First-principles data

Crystal, Space group, System, Functional, Remark, Highest Γ-point phonon frequency [cm-1], lab value
Pd3Sn4, R-3m, -, PET-MAD-S 1.6 (machine-learned potential), without LO-TO splitting, 189, -
CS2, Pnma, at 2 GPa, MACE-MPA-0+D3(BJ) (machine-learned potential), doubtful: it relaxed to a cell whose proportions differ from the given one's by over 8%; without LO-TO splitting, 1543, CS2 (Cmce) at ambient pressure: highest zone-centre phonon = 1530 cm⁻¹ (ATR infrared)
Re2CrMn3, R-3m, -, r²SCAN, without LO-TO splitting, 322, -
Ge3SiC2, Imm2, -, GFN1-xTB (tight binding), without LO-TO splitting, 669, -
InAl3PSb3, Pmm2, -, SOGGA11, without LO-TO splitting, 357, -
LuTeSe2O, P4/nmm, -, MACE-MPA-0 (machine-learned potential), without LO-TO splitting, 420, -
Co2NiRuAl4, Pmm2, -, GGA-PBEsol, without LO-TO splitting, 414, -
Mn4GaIn, Cmmm, -, SevenNet-l3i5 (machine-learned potential), doubtful: it relaxed to a cell whose proportions differ from the given one's by over 8%; without LO-TO splitting, 237, -
Pd4Zn5, I4/mmm, -, PET-OMat-S (machine-learned potential), without LO-TO splitting, 197, -
Ti3MoPb2, Cmmm, -, GGA-PBEsol, without LO-TO splitting, 284, -
SiGe3C, Imm2, -, MACE-MPA-0 (machine-learned potential), without LO-TO splitting, 480, -
Fe3Al2Ge, P-3m1, -, GGA-PBEsol, without LO-TO splitting, 384, -
C24H12B2N4S4, P-1, at 0.5 GPa, HSE06+D3(BJ), without LO-TO splitting, 3243, -
LuNi2, Fd-3m, on the lattice of ScNi2, GGA-PBEsol, without LO-TO splitting, 347, -
C5H7Br2N5, Pnma, -, SevenNet-0+D3(BJ) (machine-learned potential), without LO-TO splitting, 3209, -
NaTlIn2ICl3, Pm, -, GGA-PBEsol, without LO-TO splitting, 194, -
Na2MgTiS4, I-42m, -, GGA-PBEsol, without LO-TO splitting, 417, -
YSiGe, P6_3/mmc, -, PET-OMAD-S (machine-learned potential), without LO-TO splitting, 313, -
MnFe, Pm-3m, -, GGA-PBEsol, without LO-TO splitting, 260, -
Li2HgSiSe4, I-42m, -, GGA-PBEsol, without LO-TO splitting, 434, -
CrFe2Ni5, I4/mmm, -, MEAM (force field), without LO-TO splitting, 286, -
Zn4SSe2Te, C222, -, PET-OMat-S (machine-learned potential), without LO-TO splitting, 286, -
C12Cl8N4Se2, C2/m, -, rVV10, without LO-TO splitting, 1477, -
Mg2Hg2S3Se, Cmm2, -, GGA-PBEsol, without LO-TO splitting, 343, -
WNi7, I4/mmm, -, MACE-MPA-0 (machine-learned potential), without LO-TO splitting, 246, -
C2H12Ga2N2, P2_1/c, at 8 GPa, PET-OMat-S+D3(BJ) (machine-learned potential), without LO-TO splitting, 3282, -
NbFe3Te4, P-43m, -, PET-OMat-S (machine-learned potential), without LO-TO splitting, 225, -
SrPbSSe, R3m, -, GGA-PBEsol, without LO-TO splitting, 203, -
Hf2V3N5, P-6m2, -, SevenNet-l3i5 (machine-learned potential), without LO-TO splitting, 805, -
Ti2WP2, P4/mbm, -, HSE, without LO-TO splitting, 420, -
Hf2TaMn3, R-3m, -, GGA-PBEsol, without LO-TO splitting, 323, -
AuSbTe2, Cmmm, -, GGA-PBEsol, without LO-TO splitting, 165, -